First-principles data

Compound & Symmetry & System & Functional & Result & experiment \\
\hline
Pt$_{2}$ZrSe$_{3}$Te$_{3}$ & P31m & - & r2SCAN+D3(BJ) & density 7.602 g/cm³; mean distance to the nearest neighbour 2.614 Å; lattice constant a 6.555 Å; lattice constant c 6.463 Å; mean distance from the Zr site to its 3 nearest neighbours 2.620 Å & - \\
Y2PtAuGa4Al8 & I4/mmm & - & r2SCAN meta-GGA & density 6.021 g/cm³; mean distance to the nearest neighbour 2.581 Å; lattice constant a 5.941 Å; lattice constant c 16.64 Å; mean distance from the Au site to its 8 nearest neighbours 2.582 Å & - \\
V$_{2}$Ni$_{2}$Se$_{3}$S$_{3}$ & Pm & - & r2SCAN meta-GGA & density 5.505 g/cm³; mean distance to the nearest neighbour 2.323 Å; lattice constant a 6.224 Å; lattice constant b 3.347 Å; lattice constant c 8.341 Å; β of the conventional cell 106.5 ° & - \\
L12 trinickel silicide & - & (110)-plane biaxial strain: +1% & r2SCAN meta-GGA & density 8.047 g/cm³; mean distance to the nearest neighbour 2.433 Å; shortest distance from Si to its first shell of neighbours 2.433 Å; longest distance from Si to its first shell of neighbours 2.474 Å; strain normal to the (110) plane -0.681 % & unstrained Ni3Si (Pm-3m): density = 7.87 g/cm³ \\
MnNbTa & Imma & - & DFT (PBEsol) & density 11.75 g/cm³; mean distance to the nearest neighbour 2.622 Å; lattice constant a 5.127 Å; lattice constant b 5.260 Å; lattice constant c 6.891 Å; mean distance from the Nb site to its 6 nearest neighbours 2.555 Å & - \\
WNbV$_{10}$ & P2/m & - & r2SCAN meta-GGA & density 7.827 g/cm³; mean distance to the nearest neighbour 2.546 Å & - \\
VMo2SiN2 & P4mm & - & r2SCAN meta-GGA & density 7.325 g/cm³; mean distance to the nearest neighbour 2.167 Å; lattice constant a 2.881 Å; lattice constant c 8.165 Å; mean distance from the V site to its first shell of neighbours 2.033 Å & - \\
SnCd$_{2}$Se$_{3}$S & Cc & - & HSE06 hybrid DFT & density 4.979 g/cm³; mean distance to the nearest neighbour 2.507 Å; lattice constant a 12.29 Å; lattice constant b 8.152 Å; lattice constant c 8.155 Å; β of the conventional cell 90.74 ° & - \\
Au7Al & I4/mmm & - & r2SCAN meta-GGA & density 17.01 g/cm³; mean distance to the nearest neighbour 2.849 Å; lattice constant a 4.108 Å; lattice constant c 16.26 Å; mean distance from the Au site to its 12 nearest neighbours 2.901 Å & - \\
PtFe$_{3}$Ir$_{3}$ & Cmcm & - & r2SCAN meta-GGA & density 16.34 g/cm³; mean distance to the nearest neighbour 2.587 Å; lattice constant a 3.853 Å; lattice constant b 25.51 Å; lattice constant c 3.883 Å; mean distance from the Pt site to its 12 nearest neighbours 2.697 Å & - \\
MnCl2 & P4/nbm & - & DFT (PBEsol) & density 3.409 g/cm³; mean distance to the nearest neighbour 2.415 Å; lattice constant a 6.336 Å; lattice constant c 6.107 Å; mean distance from the Cl site to its 3 nearest neighbours 2.593 Å & MnCl2 (scacchite, R-3m): density = 2.977 g/cm³ (given as specific gravity) \\
MnSr$_{2}$N$_{2}$O$_{8}$ & C2/m & - & HSE06 hybrid DFT & density 3.673 g/cm³; mean distance to the nearest neighbour 1.603 Å; lattice constant a 11.54 Å; lattice constant b 4.937 Å; lattice constant c 6.285 Å; β of the conventional cell 102.8 ° & - \\
HfZr2Pt2NiAl3 & Imm2 & - & r2SCAN meta-GGA & density 9.683 g/cm³; mean distance to the nearest neighbour 2.612 Å; lattice constant a 7.064 Å; lattice constant b 12.22 Å; lattice constant c 7.080 Å & - \\
Pd$_{4}$Zr$_{3}$P$_{4}$ & I$\bar{4}$2m & - & r2SCAN meta-GGA & density 7.167 g/cm³; mean distance to the nearest neighbour 2.498 Å; lattice constant a 5.753 Å; lattice constant c 11.53 Å; mean distance from the P site to its 4 nearest neighbours 2.501 Å & - \\
Rh3Pt & I4/mmm & - & DFT (PBEsol) & density 15.07 g/cm³; mean distance to the nearest neighbour 2.693 Å; lattice constant a 3.814 Å; lattice constant c 15.27 Å; mean distance from the Rh site to its 12 nearest neighbours 2.697 Å & - \\
SnW$_{3}$ & Pm$\bar{3}$n & - & r2SCAN meta-GGA & density 16.67 g/cm³; mean distance to the nearest neighbour 2.631 Å; lattice constant a 5.111 Å; mean distance from the W site to its 14 nearest neighbours 2.970 Å & - \\
UAu2Si2 & I4/mmm & - & DFT (PBEsol) & density 12.85 g/cm³; mean distance to the nearest neighbour 2.550 Å; lattice constant a 4.136 Å; lattice constant c 10.39 Å; mean distance from the Au site to its 4 nearest neighbours 2.533 Å & a = 4.213, c = 10.31 Å (single crystal, 295 K, single-crystal X-ray diffraction) \\
GaMnPdHf & F$\bar{4}$3m & - & r2SCAN meta-GGA & density 11.38 g/cm³; mean distance to the nearest neighbour 2.688 Å; lattice constant a 6.207 Å; mean distance from the Mn site to its 8 nearest neighbours 2.688 Å & - \\
SnAlRu$_{3}$Y & P6/mmm & - & r2SCAN meta-GGA & density 8.240 g/cm³; mean distance to the nearest neighbour 2.638 Å; lattice constant a 5.609 Å; lattice constant c 7.957 Å & - \\
OsSrF$_{6}$ & R$\bar{3}$ & - & DFT (PBEsol) & density 6.289 g/cm³; mean distance to the nearest neighbour 2.037 Å; lattice constant a 7.151 Å; lattice constant c 7.009 Å; mean distance from the Sr site to its 12 nearest neighbours 2.704 Å & - \\
Au2Ag6Bi & Immm & at 6 GPa & r2SCAN meta-GGA & density 12.94 g/cm³; mean distance to the nearest neighbour 2.819 Å; shortest distance from Bi to its first shell of neighbours 2.980 Å; change in volume -5.234 % & - \\
Sn$_{2}$PTeSe$_{3}$ & C2 & - & r2SCAN meta-GGA & density 5.277 g/cm³; mean distance to the nearest neighbour 2.640 Å; lattice constant a 13.66 Å; lattice constant b 8.333 Å; lattice constant c 9.632 Å; β of the conventional cell 133.4 ° & - \\
CoYF$_{6}$ & R$\bar{3}$ & - & r2SCAN meta-GGA & density 3.794 g/cm³; mean distance to the nearest neighbour 1.942 Å; lattice constant a 5.268 Å; lattice constant c 14.30 Å; mean distance from the Y site to its 6 nearest neighbours 2.180 Å & - \\
Ag$_{7}$Ni$_{3}$ & C2/m & - & r2SCAN meta-GGA & density 10.18 g/cm³; mean distance to the nearest neighbour 2.701 Å; lattice constant a 14.20 Å; lattice constant b 3.921 Å; lattice constant c 5.580 Å; β of the conventional cell 102.1 ° & - \\
Hg$_{3}$BeSeTe$_{3}$ & Amm2 & - & DFT (PBEsol) & density 7.485 g/cm³; mean distance to the nearest neighbour 2.559 Å; lattice constant a 4.365 Å; lattice constant b 8.755 Å; lattice constant c 12.45 Å; mean distance from the Hg site to its 4 nearest neighbours 2.752 Å & - \\
MgCd5Te6 & P3m1 & - & r2SCAN meta-GGA & density 5.330 g/cm³; mean distance to the nearest neighbour 2.831 Å; lattice constant a 4.626 Å; lattice constant c 22.73 Å; mean distance from the Cd site to its 4 nearest neighbours 2.841 Å & - \\
Cs2WBr6 & Fm-3m & - & DFT (PBEsol) & density 5.251 g/cm³; mean distance to the nearest neighbour 2.788 Å; lattice constant a 10.55 Å; mean distance from the W site to its 6 nearest neighbours 2.518 Å & a = 10.7 Å (cubic) \\
Co2Cu4AgMg & Pmm2 & - & DFT (PBEsol) & density 8.347 g/cm³; mean distance to the nearest neighbour 2.519 Å; lattice constant a 2.629 Å; lattice constant b 3.536 Å; lattice constant c 10.79 Å; mean distance from the Mg site to its 12 nearest neighbours 2.658 Å & - \\
Rb$_{2}$SI$_{4}$ & I4/mmm & - & HSE06 hybrid DFT & density 3.528 g/cm³; mean distance to the nearest neighbour 3.021 Å; lattice constant a 8.237 Å; lattice constant c 9.859 Å; mean distance from the I site to its first shell of neighbours 2.700 Å & - \\
Hf2TaTiO8 & C222 & - & r2SCAN meta-GGA & density 7.440 g/cm³; mean distance to the nearest neighbour 2.005 Å; lattice constant a 5.594 Å; lattice constant b 10.19 Å; lattice constant c 5.589 Å; mean distance from the Ta site to its 6 nearest neighbours 1.998 Å & - \\
Zn$_{2}$Hg$_{2}$CdS$_{5}$ & R3m & - & r2SCAN meta-GGA & density 5.751 g/cm³; mean distance to the nearest neighbour 2.426 Å; lattice constant a 4.013 Å; lattice constant c 99.94 Å; mean distance from the S site to its 4 nearest neighbours 2.476 Å & - \\
NbBaN$_{2}$O$_{8}$ & P$\bar{3}$m1 & - & r2SCAN meta-GGA & density 4.049 g/cm³; mean distance to the nearest neighbour 1.546 Å; lattice constant a 4.931 Å; lattice constant c 7.523 Å; mean distance from the N site to its 4 nearest neighbours 1.381 Å & - \\